Cu2SrSe2 (space group P-3m1, no. 164) | DFT (PBEsol) | formation energy -0.84 eV/atom
Ga2Al5Sb7 (space group R3m, no. 160), +2% equibiaxial strain in (0001) | r2SCAN meta-GGA | lattice constant a 4.452 Å | lattice constant c 74.03 Å | density 4.416 g/cm³ | mean distance to the nearest neighbour 2.675 Å | shortest distance from Ga to its first shell of neighbours 2.658 Å | longest distance from Ga to its first shell of neighbours 2.706 Å
WGe2 (space group I4/mmm, no. 139), -2.4% equibiaxial strain in (110) | optB88-vdW | density of states within about 0.2 eV of the Fermi level 0.285 states/eV per atom | mean Fermi velocity 4.363 10⁵ m/s | energy relative to the unstrained cell 22.49 meV/atom | mean in-plane stress, positive in tension -10.22 GPa
ZrAu5Ag2 (space group I4/mmm) | EAM (force field) | lowest optical phonon at the zone centre (negative if imaginary) 56.39 cm⁻¹
triclinic rubrene (C42H28) | r2SCAN+D3(BJ) (remark: doubtful: the cell isn't fully relaxed) | volume 9.3 Å³/atom [measured: volume 9.76 Å³/atom (173 K, diffraction)]
Au2GeSe3 (space group Cmc21, no. 36) | r2SCAN+D3(BJ) | electron effective mass 0.34 m_e
Pd5Cu2Sb (space group I4/mmm, no. 139) | PET-OMat-S (machine-learned potential) (remark: without LO-TO splitting) | highest zone-center phonon 215 cm-1
Hf8NiAg3 (space group P4/mmm) | PET-OMat-S (machine-learned potential) | shear modulus (Hill average) 50.06 GPa | Young's modulus (Hill average) 131.0 GPa | elastic constant C11 186.6 GPa | elastic constant C12 59.42 GPa | elastic constant C13 92.09 GPa | elastic constant C33 164.0 GPa
As (space group C2/m, no. 12) | r2SCAN+D3(BJ) | bulk modulus 43 GPa [measured: As (R-3m): bulk modulus 41.2 GPa (single crystal, single-crystal X-ray diffraction in helium at room temperature)]
ZrTeFI (space group R3m, no. 160), R3m atomic arrangement with 40% mixed pairs | evGW@r2SCAN | calculated band gap 1.78 eV
TlNiAlF6 (space group P312), +2.4% biaxial strain in the (0001) plane | MACE-MPA-0 (machine-learned potential) | volume 16.6 Å³/atom
AgAlZrSe4 (space group I-4, no. 82) | PET-OMAD-S (machine-learned potential) | shear modulus (Hill average) 9.08 GPa | Young's modulus (Hill average) 24.23 GPa | elastic constant C11 32.11 GPa | elastic constant C12 13.82 GPa | elastic constant C13 25.00 GPa | elastic constant C33 43.43 GPa
Zr2NiAu3 (space group P4mm) | r2SCAN meta-GGA | volume 17.7 Å³/atom
VTi5ZrN7 (space group R3m) | r2SCAN-L (remark: doubtful: it includes the strain energy of another functional's geometry) | formation energy -1.74 eV/atom
InSc3STe5 (space group Cm) | rVV10 | lowest optical phonon at the zone centre (negative if imaginary) 32.65 cm⁻¹
Ni2CuIn2 (space group P-3m1), +3% biaxial strain in the (0001) plane | HSE06 hybrid DFT | calculated band gap 0.00 eV